Calculated properties

formula & symmetry & case & experiment & method & remark & result \\
\hline
NiAs-type TiAs & P63/mmc, no. 194 & - & - & DFT-PBEsol & - & density of states within about 0.2 eV of the Fermi level 0.793 states/eV per atom; mean Fermi velocity 3.039 10⁵ m/s; Drude plasma energy (mean over directions) 3.433 eV; Drude plasma energy (in the basal plane) 2.984 eV; Drude plasma energy (along c) 4.189 eV; resistivity times mean free path, ρλ (mean over directions) 13.16 10⁻¹⁶ Ω m² \\
GeHfO3 & R3m & - & - & PET-OMAD-S+D3(BJ) (machine-learned potential) & - & elastic Debye temperature 355.9 K \\
ScHfTaO6 & P42nm, no. 102 & - & - & CAM-B3LYP & - & calculated smallest direct gap 8.425 eV \\
β-GeTe & - & - & volume = 26.81 Å³/atom (diffraction) & MACE-MPA-0 (machine-learned potential) & - & volume 27.1 Å³/atom \\
V2S & P4/nmm, no. 129 & - & - & HSE03+SOC & - & calculated band gap 0.00 eV \\
Ga2Al4P5As & P3m1, no. 156 & - & - & GFN1-xTB (tight binding) & - & shear modulus (Hill average) 35.57 GPa; Young's modulus (Hill average) 90.09 GPa; elastic constant C11 118.5 GPa; elastic constant C12 41.63 GPa; elastic constant C13 33.09 GPa; elastic constant C33 125.7 GPa \\
YAuIn5 & P4/mmm, no. 123 & - & - & PET-OMAD-S (machine-learned potential) & - & volume 23.7 Å³/atom \\
B3N2P & I-4m2, no. 119 & - & - & SCAN & - & mean electron mass 0.44 m_e \\
Sc2CdGa3 & P3m1, no. 156 & - & - & WC & - & density of states within about 0.2 eV of the Fermi level 0.457 states/eV per atom \\
AcAgOTe & P4/nmm & - & - & CAM-B3LYP & - & bulk modulus 60 GPa \\
KLaHf2O6 & P4/mmm, no. 123 & - & - & DFT-PBEsol & without LO-TO splitting & top optical phonon 780 cm-1 \\
LuYInGa & P4mm, no. 99 & - & - & DFT-HSE06 & - & calculated band gap 0.00 eV \\
InS & Pnnm & - & volume = 23.29 Å³/atom (diffraction) & PBEsol+D3 & doubtful: it relaxed to a cell whose proportions differ from the given one's by over 8% & volume 22.2 Å³/atom \\
V3S2 & I4/mmm, no. 139 & under 1.5 GPa pressure & - & r2SCAN+D3(BJ) & - & lattice constant a 3.067 Å; lattice constant c 14.85 Å; density 5.161 g/cm³; mean distance to the nearest neighbour 2.384 Å; shortest distance from S to its first shell of neighbours 2.372 Å; longest distance from S to its first shell of neighbours 2.430 Å \\
beta-AgAlO2 & - & biaxially strained by -2.4% in the (001) plane & unstrained AgAlO2 (Pna21): band gap = 2.8 eV (powder) & HISS+SOC & - & calculated band gap 3.27 eV \\
CuSb2 & Pnnm, no. 58 & - & - & SCAN+rVV10 & - & volume 22.5 Å³/atom \\
Sr4Zn & I4/m, no. 87 & - & - & PET-OMAD-S (machine-learned potential) & - & bulk modulus 14 GPa \\
Rb3BAs2 & C2/c, no. 15 & - & - & PBEsol0 & without LO-TO splitting & top optical phonon 1004 cm-1 \\
Hf2Ti2O & P4/mmm & on the lattice of Hf2Zr2O & - & BEEF-vdW & - & density of states within about 0.2 eV of the Fermi level 0.907 states/eV per atom \\
ZrAuGa2 & P4/mmm, no. 123 & - & - & DFT-HSE06 & - & bulk modulus 124 GPa \\
Zn2InHgAl2 & P4mm & - & - & optPBE-vdW & doubtful & density of states within about 0.4 eV of the Fermi level 0.358 states/eV per atom \\
LaZnGa & P63/mmc, no. 194 & - & - & DFT-r2SCAN & without LO-TO splitting & top optical phonon 193 cm-1 \\
ZnGa2SnO6 & P-3m1 & - & - & HSE06+D3(BJ) & doubtful & hole mass (harmonic mean over directions) 1.762 m_e \\
ScV2N3 & Immm, no. 71 & cell parameters taken from ScTi2N3 & - & PBEsol+DMFT & - & largest lasting moment of a d shell in the paramagnet 0.726 μB; largest instantaneous moment of a d shell 1.868 μB; mass enhancement of the quasiparticles 1.897 \\
Na2Ag2TiS4 & C222, no. 21 & - & - & DFT-HSE06 & - & volume 24.6 Å³/atom \\
In2GaAl2As5 & R3m, no. 160 & - & - & DFT-r2SCAN & - & mean electron mass 0.06 m_e \\
Ba2Zn4AlGaSn2 & Amm2, no. 38 & - & - & optB88-vdW & doubtful: it includes the strain energy of another functional's geometry & energy of mixing from BaZn2AlSn and BaZn2GaSn in the I4mm structure 0.598 meV/atom \\
Si2CGe & P-4m2, no. 115 & - & - & DFT-r2SCAN & - & energy of formation 0.24 eV/atom \\
Cs2KMoBrF5 & I4mm, no. 107 & biaxially strained by +1.5% in the (001) plane & - & CHGNet 0.3.0+D3(BJ) (machine-learned potential) & without LO-TO splitting & top optical phonon 472 cm-1 \\
MnGa2SO3 & P1, no. 1 & - & - & DFT-r2SCAN & not the ground state & mean electron mass 0.27 m_e \\
SrNbNO2 & P4mm, no. 99 & shear strain of +1.5% between the [100] and [001] directions & unstrained SrNbNO2 (alloy, I4/mcm): band gap = 1.9 eV (optical absorption edge) & HSEsol & - & calculated smallest direct gap 3.276 eV \\
Sn3N4 & R-3m, no. 166 & - & - & DFT-PBEsol & - & energy of formation 0.37 eV/atom \\